Calculated properties

When Na3La2YS6 (C2/m) is calculated with r2SCAN meta-GGA, the r2SCAN gap without the coupling is 2.87 eV. We ran HSE06 hybrid DFT on RbCd(CO3)F (P-6m2) and found that its calculated least direct gap is 3.58 eV and its calculated band gap with spin-orbit coupling is 3.58 eV. As measured, RbCd(CO3)F (P-6m2) has an optical gap of 5.05 eV (powder, diffuse reflectance). When C5H11NO (Fdd2) is calculated with r2SCAN meta-GGA, the r2SCAN gap without the coupling is 5.21 eV. We ran r2SCAN meta-GGA on MgTi2In4 (I4/mmm) and found that its mean Bader basin volume (Mg) is 7.1 Å³, its mean Bader basin volume (Ti) is 13.4 Å³ and its mean Bader basin volume (In) is 30.2 Å³. We ran r2SCAN meta-GGA on BaPdAl (Pbcm) and found that its quadrupole coupling size (Pd) is 142 MHz, its highest NQR line (Pd) is 42.7 MHz, its field gradient Vzz (Al) is -2.21 ×10²¹ V/m², its field gradient's asymmetry (Al) is 0.19, its quadrupole coupling size (Al) is 7.83 MHz and its highest NQR line (Al) is 2.33 MHz. When Na5PbO4 (Pmmn) is calculated with r2SCAN meta-GGA, the nearest neighbours (Pb–O) is 2.16 Å and the nearest neighbours (Na–O) is 2.30 Å. When Y2RuInC (P4/mmm) is calculated with r2SCAN meta-GGA, the field gradient Vzz (In) is -6.95 ×10²¹ V/m², the field gradient's asymmetry (In) is 0.00, the quadrupole coupling size (In) is 130 MHz, the highest NQR line (In) is 21.6 MHz, the field gradient Vzz (C) is -3.26 ×10²¹ V/m² and the field gradient's asymmetry (C) is 0.00. When Cs4Rb3NaF8 (R-3m) is calculated with HSE06 hybrid DFT, the calculated band gap with spin-orbit coupling is 7.26 eV.